Calculated properties

## AlGaP2O8 [Cm, monoclinic]
DFT (PBEsol) results
formation enthalpy: -2.13 eV/atom

## cubic tantalum(IV) carbide
HSE06 hybrid DFT results
DOS within ~0.4 eV of EF: 0.239 states/eV per atom

## ordered Rb0.2Cs0.8F [C2/m, monoclinic]
r2SCAN meta-GGA results
mean clamped-ion dielectric constant: 2.237
n_avg (long-wavelength limit, mean over directions): 1.496

## Be5Zr [P6/mmm]
DFT-LDA results
DOS within ~0.2 eV of EF: 0.289 states/eV per atom

## B-divanadium pentoxide, +3% shear strain between [001] and [010]
DFT (PBEsol) results
strain energy Es: 1.439 meV per atom
τ_shear: 1.520 GPa

## NbW [Pmm2, orthorhombic]
rev-vdW-DF2 results
DOS within ~0.2 eV of EF: 0.932 states/eV per atom

## SrHfO3 [Cmcm], -2% biaxial strain in the (001) plane
DFT (PBEsol) results
average volume per atom: 13.2 Å³/atom

## TiMoSi4C6 [Pmm2, orthorhombic]
MS1 results
average volume per atom: 11.3 Å³/atom

## Ba2NiCuAs2 [P-6m2, hexagonal]
DFT (PBEsol) results
lowest optical-branch frequency at the BZ center (negative for an imaginary mode): 67.74 1/cm

## chalcopyrite CuBSe2, +1.5% uniaxial strain along [110]
mBJ results
calculated direct band gap: 1.924 eV

## TaIr [I41/amd]
r2SCAN-L results
average volume per atom: 16.2 Å³/atom
lab value: TaIr (Pmma): volume = 15.47 Å³/atom (diffraction)

## Ga6AsP3Sb2 [P1, triclinic]
r2SCAN meta-GGA results
formation enthalpy: -0.38 eV/atom